DFT results

crystal  symmetry  system  experiment  method  remark  result
tetragonal cesium potassium sulfide CsKS (100) surface  P4/nmm  film 10.1 angstroms in thickness  -  DFT (LDA)  doubtful: it includes the strain energy of another functional's geometry  surface energy 0.26 J/m2
monoclinic Ag3SbTe4  C2/m  tellurium-site arsenic (next to 4 Ag and 2 Sb), 1 out of 12  -  DFT (r2SCAN)  -  substitution energy 0.63 eV
tetragonal lithium niobium oxide Li3NbO4  I4/mmm  -  Li3NbO4 (C2/m): volume = 9.39 Å³/atom (20 K, diffraction)  DFT-PBEsol  -  volume 8.9 Å³/atom
orthorhombic Ti-V-Mn compound TiV2Mn (100) surface  Immm  film 8.8 angstroms in thickness  -  DFT-PBEsol  -  density of states within about 0.2 eV of the Fermi level 1.064 states/eV per atom; spin polarisation near the Fermi level 20.32 %; largest spin moment on one atom 2.850 μB
La2W2O9  P-1  Pr substituting for La (site 1 of 2), 1 in 4  -  HSEsol  doubtful  computed widest gap near the Fermi level 4.028 eV; computed gap between filled and empty levels 4.028 eV; net spin moment of the cell 2 μB; largest spin moment on one atom 1.924 μB
triclinic Cu-Ag-Al compound Cu2Ag2Al3  P1  -  -  rev-vdW-DF2  -  density of states within about 0.4 eV of the Fermi level 0.303 states/eV per atom
Na4AlGaF10  C2/m  -  -  AM05  doubtful: it includes the strain energy of another functional's geometry  formation energy -2.95 eV/atom
rhombohedral In4Te2SeS  R3m  tellurium-site bismuth (site 1 of 2), 1 out of 8  -  DFT (LDA)  doubtful  net spin moment of the cell 0.497 μB; largest spin moment on one atom 0.248 μB
monoclinic As2SSe2  C2/m  -  As2SSe2 (amorphous): refractive index = 2.7 (at 1550 nm)  rMS-RPBEl  -  onset of strong absorption (10 per μm) 1.209 eV; reflectance at 589 nm 57.49 %; refractive index at 589 nm 5.558; extinction coefficient at 589 nm 3.048; refractive index at 193 nm 0.793; extinction coefficient at 193 nm 1.522
rhombohedral FrIBrCl  R3m  -  -  hybrid DFT (HSE06)  -  computed widest gap near the Fermi level 3.223 eV; computed gap between filled and empty levels 3.223 eV
Zn2SiO4-V  Imma  Mn substituting for Si, 1 in 4  undoped Zn2SiO4 (willemite, R-3): band gap = 5.4 eV  DFT-PBEsol  -  computed widest gap near the Fermi level 0.348 eV; computed gap between filled and empty levels 0.212 eV
trigonal cesium manganese indium chloride CsMnInCl6 (11-20) surface  P312  film 6.5 angstroms in thickness  -  optB88-vdW  -  largest spin moment on one atom 4.588 μB
Cs3Ag2Cl3Br2  I4/mmm  (100) surface, 5.1 Å film  -  hybrid DFT (HSE06)  -  computed band gap 4.08 eV
Sc3SiSe  P21/m  (100) surface, 14.9 Å film  -  optB86b-vdW  doubtful: it includes the strain energy of another functional's geometry  surface energy 1.00 J/m2
triclinic potassium bismuth oxide K3BiO4  P-1  neutral vacancy on the oxygen sublattice (site 1 of 4), 32-atom host supercell  -  DD-RSH-CAM  -  computed widest gap near the Fermi level 3.841 eV; computed gap between filled and empty levels 3.841 eV
Pd2Sn3  P63/mmc  (0001) surface, 19.5 Å film  -  hybrid DFT (HSE06)  -  work function 3.92 eV
tetragonal Ti-Ta-Nb-Ru compound TiTaNbRu3  P4mm  -  -  r2SCAN+SOC  -  density of states within about 0.4 eV of the Fermi level 0.679 states/eV per atom
tetragonal La2SbSe  P4/mmm  -  -  DFT-PBEsol  -  density of states within about 0.4 eV of the Fermi level 0.427 states/eV per atom
monoclinic cesium beryllium chloride CsBeCl3  C2/m  -  -  PET-OMat-S (machine-learned potential)  without LO-TO splitting  highest zone-center phonon 606 cm-1
Hf2PtSe3Te3  -  2D slab  -  DFT-PBEsol  doubtful  electron affinity 4.39 eV
rhombohedral zinc indium oxide Zn2In2O5 (11-20) surface  R3m  film 6.9 angstroms in thickness  -  DFT (r2SCAN)  -  ionization potential 5.85 eV
orthorhombic Co-Pt-Cu compound Co2Pt2Cu  Imm2  -  -  EAM (force field)  -  shear modulus (Hill average) 53.98 GPa; Young's modulus (Hill average) 148.2 GPa; Poisson's ratio (Hill average) 0.373; longitudinal speed of sound in a polycrystal 4.204 km/s; transverse speed of sound in a polycrystal 1.893 km/s; elastic Debye temperature 273.2 K
rhombohedral lithium magnesium zinc nitride Li2MgZnN2 (11-20) surface  R3m  film 3.5 angstroms in thickness  -  r2SCAN+D4  -  electron affinity 2.10 eV
hexagonal aluminum gallium boride AlGa7B16  P6/mmm  -  -  OFR2  doubtful: it includes the strain energy of another functional's geometry  energy of mixing from AlB2 and GaB2 in the P6/mmm structure 5.510 meV/atom